DFT results

With PBE+D3, we obtain for cubic caesium calcium chloride an arithmetic mean of the Voigt and Reuss shear moduli of 16.62 GPa, a VRH-averaged elastic modulus E of 41.71 GPa, a C11 of 58.61 GPa, a C12 of 13.28 GPa and a C44 of 13.48 GPa.
With EAM (force field), we obtain for PtAgPb (Imma) (remark: doubtful: it relaxed to a cell whose proportions differ from the given one's by over 8%) an arithmetic mean of the Voigt and Reuss shear moduli of 19.51 GPa, a VRH-averaged elastic modulus E of 54.20 GPa, a Poisson's ratio from the Hill-averaged bulk and shear moduli of 0.390, a longitudinal acoustic velocity (polycrystalline average) of 2.783 km s⁻¹, an aggregate shear-wave velocity V_S of 1.184 km s⁻¹ and a Debye characteristic temperature from elastic data of 146.1 K.
Calculations on Cd₆S₂SeTe₃ (Cm) with Stillinger-Weber (force field) yield an arithmetic mean of the Voigt and Reuss shear moduli of 26.08 GPa and a VRH-averaged elastic modulus E of 66.43 GPa.
Calculations on Hg₅S₃Se₂ (I4̄m2) with r²SCAN yield an arithmetic mean of the Voigt and Reuss shear moduli of 13.93 GPa, a VRH-averaged elastic modulus E of 38.53 GPa, a C11 of 79.92 GPa, a C12 of 35.69 GPa, a C13 of 49.96 GPa and a C33 of 63.70 GPa.
Calculations on zirconium oxide (C2/m) with SevenNet-l3i5 (machine-learned potential) yield an arithmetic mean of the Voigt and Reuss shear moduli of 42.81 GPa and a VRH-averaged elastic modulus E of 117.6 GPa. Experiment gives ZrO2 (monoclinic, P21/c) a shear modulus of 97 GPa (polycrystal, extrapolated to zero porosity). Experiment gives ZrO2 (phase not stated) a Young's modulus of 190 GPa (298 K).
With GGA-PBEsol, we obtain for In₂AlP₂As (P3m1) an arithmetic mean of the Voigt and Reuss shear moduli of 33.78 GPa, a VRH-averaged elastic modulus E of 86.96 GPa, a C11 of 118.9 GPa, a C12 of 44.95 GPa and a C13 of 38.56 GPa.
With PET-MAD-S 1.6 (machine-learned potential), we obtain for HfNbGe₄ (F222) an arithmetic mean of the Voigt and Reuss shear moduli of 92.25 GPa, a VRH-averaged elastic modulus E of 221.6 GPa, a Poisson's ratio from the Hill-averaged bulk and shear moduli of 0.201, a longitudinal acoustic velocity (polycrystalline average) of 5.159 km s⁻¹, an aggregate shear-wave velocity V_S of 3.154 km s⁻¹ and a Debye characteristic temperature from elastic data of 405.1 K.
Calculations on boron nitride (P6̄m2) with DFT-LDA yield an arithmetic mean of the Voigt and Reuss shear moduli of 104.1 GPa, a VRH-averaged elastic modulus E of 255.0 GPa, a C11 of 959.4 GPa, a C12 of 237.7 GPa and a C13 of -1.00 GPa. Measurements on BN (cubic (c-BN), F-43m) find a shear modulus of 405 GPa. Measurements on BN (α, P63/mmc) find a Young's modulus of 84.83 GPa (ceramic, 298 K, hot-pressed, parallel to pressing direction).
Calculations on phosphorus(V) fluoride (I4/m) with PBE+D3(BJ) yield an arithmetic mean of the Voigt and Reuss shear moduli of 9.07 GPa, a VRH-averaged elastic modulus E of 22.83 GPa, a C11 of 8.02 GPa, a C12 of 6.82 GPa and a C13 of 4.22 GPa.
With MACE-MPA-0 (machine-learned potential), we obtain for Hf₃VN₄ (Pm3̄m) an arithmetic mean of the Voigt and Reuss shear moduli of 132.2 GPa, a VRH-averaged elastic modulus E of 340.5 GPa, a C11 of 474.5 GPa, a C12 of 165.1 GPa, a C44 of 119.0 GPa and a Poisson's ratio from the Hill-averaged bulk and shear moduli of 0.288.
With MACE-MPA-0 (machine-learned potential), we obtain for BaSrZr₂O₆ (Pmm2) an arithmetic mean of the Voigt and Reuss shear moduli of 73.69 GPa, a VRH-averaged elastic modulus E of 188.6 GPa, a Poisson's ratio from the Hill-averaged bulk and shear moduli of 0.280, a longitudinal acoustic velocity (polycrystalline average) of 6.604 km s⁻¹, an aggregate shear-wave velocity V_S of 3.653 km s⁻¹ and a Debye characteristic temperature from elastic data of 489.9 K.
With GGA-PBEsol, we obtain for lithium hydride (P6₃/mmc) an arithmetic mean of the Voigt and Reuss shear moduli of 19.82 GPa, a VRH-averaged elastic modulus E of 48.85 GPa and a Poisson's ratio from the Hill-averaged bulk and shear moduli of 0.232. Experiment gives LiH (Fm-3m) a shear modulus of 35 GPa (polycrystal, 298 K, 7Li isotope, ultrasound), a Young's modulus of 76 GPa (polycrystal, 298 K, 7Li isotope, ultrasound) and a Poisson's ratio of 0.106 (isotropic average of measured elastic constants).